formula	space group	case	experimental value	method	remark	result
La2Y2PtCu3	Pmm2	-	-	r²SCAN	-	K$_0$ 67 GPa
hexagonal LiYbPb	P-6m2, hexagonal	(11-20) face, t$_{film}$ = 7.3 Å	-	r²SCAN	-	surface formation energy 0.88 J/m2
orthorhombic Li$_2$H$_4$O$_2$BrI	Pmm2, orthorhombic	neutral antisite iodine on the bromine sublattice, relative to the pure elements, supercell of 40 atoms	-	vdW-DF2	-	E$_{form}$ 0.60 eV
tetragonal Mg$_2$Sc$_2$Ir$_4$B	I4/mmm, tetragonal	cadmium dopant on a magnesium site, substitution level 1/8	-	GAM	-	electronic DOS in a window of about ±0.4 eV centered on the Fermi energy 0.302 states/eV per atom
orthorhombic MgSnO$_2$	Fmm2, orthorhombic	sodium dopant on a magnesium site (site 1 of 2), 8.33% Na doping	-	HSE06+D3(BJ)	-	calculated largest gap near E$_F$ 3.564 eV; calculated energy separation between the highest filled and lowest empty states 0.000 eV
Sn3GeSi8	P3m1	neutral Sn-on-Si antisite (site 8 of 8), 48-atom cell, from the pure elements	-	LDA	doubtful: it includes the strain energy of another functional's geometry	E$_{form}$ 0.27 eV
monoclinic Ru$_2$Ir$_2$Co$_5$Pt	C2/m, monoclinic	-	-	MACE-MPA-0 (machine-learned potential)	-	Hill-averaged shear modulus G$_H$ 137.6 GPa; polycrystalline Young's modulus (Hill) 349.3 GPa; Hill-averaged Poisson ratio 0.269; aggregate compressional wave velocity V$_P$ 5.628 km/s; shear sound speed (polycrystalline) 3.162 km/s; Debye temperature from elastic constants 445.6 K
triclinic Ba$_5$As$_2$	P-1, triclinic	neutral barium monovacancy (3-fold site), periodic cell with 28 atoms	-	r2SCAN+SOC	-	electronic DOS in a window of about ±0.4 eV centered on the Fermi energy 0.819 states/eV per atom
orthorhombic MoSeTe	Pnnm, orthorhombic	two-dimensional crystal, layer count 3	-	HSE06+D3	-	average distance from each atom to its closest neighbor 2.570 Å; thickness excluding van der Waals radii 17.53 Å; average layer-to-layer distance 6.900 Å
orthorhombic Ti$_2$Ta$_2$Zn	Fmmm, orthorhombic	(010) face, t$_{film}$ = 8.7 Å	-	HSE06	-	E$_{vac}$ − E$_F$ 4.48 eV
cubic Mg$_3$Cd$_5$Si$_4$	P-43m, cubic	-	-	PET-OMAD-S (machine-learned potential)	-	K$_0$ 61 GPa
ScAuAg	-	film, in (100) orientation,, thickness ~9 Å, Zn replacing the outermost Ag atoms	-	PBEsol	-	E$_{vac}$ − E$_F$ 3.65 eV
TaW2Mo	P4mm	-	-	WC	-	electronic DOS in a window of about ±0.2 eV centered on the Fermi energy 0.413 states/eV per atom; ⟨v$_F$⟩ 7.422 10⁵ m/s
triclinic TiN$_3$Cl$_3$	P-1, triclinic	neutral titanium monovacancy, relative to the pure elements, supercell of 28 atoms	-	r2SCAN+rVV10	-	E$_{form}$ 10.54 eV
rhombohedral CaZn$_2$TeO$_6$	R3, rhombohedral	-	-	PBEsol+D3(BJ)	-	directional harmonic mean hole mass ⟨1/m$_h$*⟩⁻¹ 3.455 m_0
SrZnO2	P3121	N substituting for O, 1 in 18	SrZnO2 (Pnma): band gap = 3.95 eV (nanostructure, optical absorption edge)	r²SCAN	-	calculated largest gap near E$_F$ 1.250 eV; calculated energy separation between the highest filled and lowest empty states 1.066 eV
orthorhombic MoCoNi$_2$Si$_5$	Imm2, orthorhombic	(100) face, t$_{film}$ = 5.7 Å	-	HSE06	doubtful: it includes the strain energy of another functional's geometry	surface formation energy 1.80 J/m2
TaRuSi	P21/m	-	-	r²SCAN	-	a-axis length 6.409 Å; length of lattice vector b 3.731 Å; c lattice constant 10.99 Å
orthorhombic NaScP$_2$S$_6$	Fdd2, orthorhombic	iodine dopant on a sulfur site (site 2 of 3), substitution level 1/24	-	SOGGA	-	cell spin magnetic moment 1 μ_B; largest atomic spin magnetic moment 0.194 μ_B
cubic VCo$_7$	Fm-3m, cubic	manganese dopant on a vanadium site, substitution level 1/4	-	PBEsol	doubtful	electronic DOS in a window of about ±0.4 eV centered on the Fermi energy 1.312 states/eV per atom; electron spin polarization in an energy window around E$_F$ -26.96 %; cell spin magnetic moment 35.85 μ_B; largest atomic spin magnetic moment 2.298 μ_B
orthorhombic Cu$_2$GeTe$_3$	Imm2, orthorhombic	-	Cu2GeTe3 (phase not stated): formation enthalpy = -92 kJ/mol (298 K, EMF)	HSE06	doubtful: it includes the strain energy of another functional's geometry	formation energy -0.19 eV per atom
rhombohedral Mg$_2$Cd$_3$SeTe$_4$	R3m, rhombohedral	-	-	PBEsol	-	calculated min. direct gap 0.583 eV
triclinic BiI$_2$Br	P1, triclinic	-	-	rVV10	-	mean atomic volume 40.6 Å^3/atom
rhombohedral Ge$_{14}$Sb$_2$Se$_{19}$	R3, rhombohedral	widely separated impurity pair	-	HISS	-	electronic DOS in a window of about ±0.4 eV centered on the Fermi energy 0.242 states/eV per atom
MoRh3Al2	P4/mmm	-	-	r²SCAN	-	K$_0$ 239 GPa
CaPtPdGa2	P4/nmm	neutral Ga-on-Pd antisite, 30-atom cell, from the pure elements	-	PET-OMat-S (machine-learned potential)	doubtful: it relaxed to a cell whose proportions differ from the given one's by over 8%	E$_{form}$ 0.95 eV
tetragonal MnAg$_8$	I4/mmm, tetragonal	-	-	BEEF-vdW	-	calculated VBM–CBM gap 0.00 eV
tetragonal BeZn$_3$Se$_4$	I-42m, tetragonal	(100) face, t$_{film}$ = 5.5 Å	-	HSE06	-	calculated min. direct gap 1.574 eV
tetragonal Sr$_3$ScIn$_{12}$	P4/mmm, tetragonal	neutral strontium interstitial, relative to the pure elements, supercell of 32 atoms	-	PBEsol	-	E$_{form}$ 0.83 eV
tetragonal Au$_5$Zn$_4$Ge	P4/mmm, tetragonal	(110) face, t$_{film}$ = 9.1 Å	-	r²SCAN	-	surface formation energy 0.70 J/m2
trigonal Ba$_3$Ti$_2$MnO$_9$	P-3m1, trigonal	-	-	r2SCANh	-	calculated largest gap near E$_F$ 2.479 eV; calculated energy separation between the highest filled and lowest empty states 2.479 eV; largest atomic spin magnetic moment 2.891 μ_B
RbCoBiCl6	P312	-	-	SevenNet-0 (machine-learned potential)	-	single-crystal elastic constant C44 6.29 GPa; Hill-averaged Poisson ratio 0.362; aggregate compressional wave velocity V$_P$ 2.826 km/s; shear sound speed (polycrystalline) 1.312 km/s; Debye temperature from elastic constants 138.5 K